Formula & Space group & Case & experiment & Functional & Remark & Result \\
\hline
Al$_2$Ga$_2$TcRe$_3$Si$_4$ & P4mm & - & - & DFT-r2SCAN & - & bulk modulus 219 GPa \\
AlPtV & F$\bar{4}$3m & - & - & DFT-r2SCAN & - & magnetic moment 0.0 μB per atom \\
Pb$_{26}$SiS$_{27}$ & R3m & - & - & DFT-HSE06 & - & calculated band gap 0.7 eV \\
Zr8O7NS8 & P-4m2 & - & - & DFT-r2SCAN & - & volume 14 Å³ per atom \\
TiCaSrO$_4$ & Pbcm & - & - & DFT-HSE06 & - & calculated band gap 3.6 eV \\
AlFeW$_{12}$ & Cmmm & - & - & DFT-r2SCAN & - & density 17.46 g/cm³; energy above competing phases 54 meV/atom; cohesive energy 7.40 eV/atom; states at Fermi level 0.40 per eV per atom \\
ScMgB3 & R-3m & - & - & r2SCAN+rVV10 & - & bulk modulus 139 GPa \\
Ta$_2$Ba$_4$S$_9$ & C2/c & neutral V$_{Ta}$, Ta-rich limit & - & DFT-r2SCAN & - & formation energy 6.1 eV \\
manganese(II) fluoride & I4$_1$/amd & - & MnF2 (P42/mnm): ordered moment 5.04 μB (for Mn, the spin part alone, by magnetic x-ray diffraction) & r2SCAN+U & - & largest atomic moment 4.25 μB; magnetisation 0.00 T; lead of parallel spins over the best other order -13 meV per magnetic atom \\
PbPd$_5$RhMg$_5$(001) & P4/mmm & - & - & DFT-r2SCAN & on (001), next to Pd & energy of H2S's fragments side by side in r2SCAN -0.71 eV \\
PtNi$_2$Ti$_2$ & I4/mmm & - & - & DFT-r2SCAN & - & magnetic moment 0.0 μB per atom \\
Zn$_{17}$Rb$_{12}$GeS$_{24}$ & C2 & - & - & DFT-r2SCAN & - & electronic permittivity by r2SCAN 4.27 \\
Lu3AsSe3 & I4132 & - & - & DFT-r2SCAN & - & bulk modulus 57 GPa \\
InCuBaS$_3$ & Cmcm & - & - & r2SCAN+rVV10 & - & calculated band gap 0.7 eV \\
Ba$_2$NF(10$\bar{1}$4) & R$\bar{3}$m & - & - & band alignment in G0W0 (on r2SCAN's bands) & - & ionisation energy by G0W0 2.92 eV; electron affinity by G0W0 at the most stable face 0.83 eV \\
La16RuBi11Te4 & I4/mmm & - & - & r2SCAN+rVV10 & the magnetic order is undecided & magnetic moment 0.0 μB per atom \\
ScLaSe$_3$ & Cmcm & spin polarisation off & - & r2SCAN+rVV10 & - & formation energy -2.2 eV per atom \\
GaSiAs & Cmc21 & (100) surface & - & r2SCAN+rVV10 & - & ionization energy 5.0 eV \\
AlGaCuAgS$_4$ & I$\bar{4}$ & P$_{S}$ & - & the study of a defect (r2SCAN+rVV10, against HSE06's band edges) & - & defect's formation energy in mid-gap, under the growth that favours it 0.96 eV; peak energy of the acceptor's emission 1.29 eV; defect's classical barrier to capture 2.67 eV \\
Zn$_5$Nd$_6$ & Immm & - & - & r2SCAN+rVV10 & - & formation energy -0.3 eV per atom \\
Zr$_5$PbB$_8$Bi & P3m1 & - & - & r2SCAN+rVV10 & - & volume 14 Å³ per atom \\
PdTi$_3$Sb$_7$(001) & Pnma & - & - & RPBE & - & adsorption energy of H by RPBE -0.08 eV; adsorption energy of N by RPBE -0.47 eV; adsorption energy of H less that of N by RPBE 0.39 eV \\
Rh$_4$Sc$_3$YTe$_4$(100) & P$\bar{4}$3m & - & - & r2SCAN+rVV10 & about 0.3 eV less on a face of like energy & semilocal ionisation energy 3.70 eV; semilocal electron affinity 2.88 eV \\
Hf$_3$Sc$_4$N$_8$ & R$\bar{3}$m & - & - & DFT-r2SCAN & - & volume 12 Å³ per atom \\
Ce2Rh2O7 & Fd-3m & - & - & DFT-r2SCAN & - & bulk modulus 213 GPa \\
TaTi$_2$TlS$_6$(0001) & P$\bar{3}$1m & - & - & DFT-r2SCAN & - & work function 3.7 eV \\
Mn$_{17}$Mg$_{13}$O$_{48}$ & P$\bar{1}$ & - & - & r2SCAN+U & - & shear modulus 49 GPa; Young's modulus 131 GPa \\
VB$_2$O$_4$ & C2/c & - & - & DFT-HSE06 & - & calculated least direct gap 4.90 eV; density 4.07 g/cm³; energy above competing phases -9 meV/atom \\
NbAu$_3$Te$_4$(211) & P$\bar{4}$3m & - & - & r2SCAN+rVV10 & may be polar & surface energy 0.6 J/m² \\
monazite-type yttrium phosphate & - & - & - & PBEsol ΔSCF, scaled to measurement & - & estimated energy of Ce³⁺'s lowest 4f-5d absorption 4.48 eV \\
Ga$_2$Si$_2$O$_7$ & C2/m & - & - & DFT-HSE06 & - & calculated least direct gap 5.74 eV; calculated band gap with spin-orbit coupling 5.74 eV; density 4.47 g/cm³; energy above competing phases 75 meV/atom \\
Al$_3$LiSiB$_2$O$_{10}$ & P2$_1$ & - & - & DFT-r2SCAN & - & shear modulus 164 GPa; Young's modulus 397 GPa \\